DFT results

WFeB in #62 | DFT (PBE) | largest atomic moment 1.17 μB | magnetisation 0.00 T | size of the spin polarisation at Fermi level 0.0 % | lead of parallel spins over the best other order -18 meV per magnetic atom; vs experimental value: ordered moment = 0.8 μB (for Fe, 8 K, neutron powder diffraction)
GdNbVN4 in Amm2 | r2SCAN meta-GGA | density 7.62 g/cm³ | cohesive energy 6.20 eV/atom | states at Fermi level 0.178 per eV per atom
Cs<sub>3</sub>Rb<sub>2</sub>CuSb<sub>2</sub> in #166 | r²SCAN+rVV10 | net moment 0.00 μB/atom
EuCN<sub>2</sub> in #166 | r2SCAN meta-GGA | volume 16.6 Å³/atom
Ca<sub>13</sub>Ni<sub>2</sub>Zn<sub>3</sub> in #71 | r2SCAN meta-GGA | energy of formation -0.07 eV/atom
Sr<sub>2</sub>Ru<sub>3</sub>O<sub>10</sub> in #12 | DFT (PBE) | energy of formation -1.49 eV/atom
MnVO(PO<sub>4</sub>) in #15 | r²SCAN+U | volume 11.4 Å³/atom
PdReCl<sub>6</sub> in #148 | r²SCAN+rVV10 | net moment 0.12 μB/atom
RbZrAsS in #160 | HSE06 hybrid DFT | volume 26.0 Å³/atom
NaSi<sub>2</sub>BO<sub>6</sub> in #5 | r2SCAN meta-GGA | electronic permittivity 2.38 | lowest optical vibration at Γ 43 cm⁻¹ | highest vibration at Γ, with the longitudinal shift 1213 cm⁻¹
K<sub>2</sub>Mn<sub>3</sub>S<sub>4</sub> in #21 | DFT (PBEsol) | net moment 0.56 μB/atom
KCuP<sub>2</sub>S<sub>6</sub> in #1 | r²SCAN+rVV10 | theoretical band gap 1.96 eV
NbVNi<sub>2</sub>B<sub>2</sub> in #11 | r2SCAN meta-GGA | shear modulus 172 GPa | Young's modulus 426 GPa
NaSbSe<sub>2</sub> in #227 | r²SCAN+rVV10 | mass that the first step gives off as Se 26.1 %
FeOsO<sub>4</sub> in #13 | r²SCAN+U | density 8.16 g/cm³
Li<sub>8</sub>Sb<sub>2</sub>O<sub>8</sub>(O<sub>2</sub>) in #7 | r2SCAN meta-GGA | energy of formation -1.91 eV/atom